Calculated properties

- HgAl2Te4 (space group I-4): PET-OMAD-S (machine-learned potential) mean atomic volume 32 Å³/atom
- zinc oxide ZnO (space group F-43m): PET-OMat-S+D3(BJ) (machine-learned potential) mean atomic volume 12 Å³/atom [observed: ZnO (P63mc): volume 11.80 Å³/atom (diffraction)]
- hexagonal CdTe: PBEsol mean atomic volume 34 Å³/atom [observed: CdTe (F-43m): volume 34.01 Å³/atom (diffraction)]
- WAlN2 (space group P3m1): PBEsol mean atomic volume 11 Å³/atom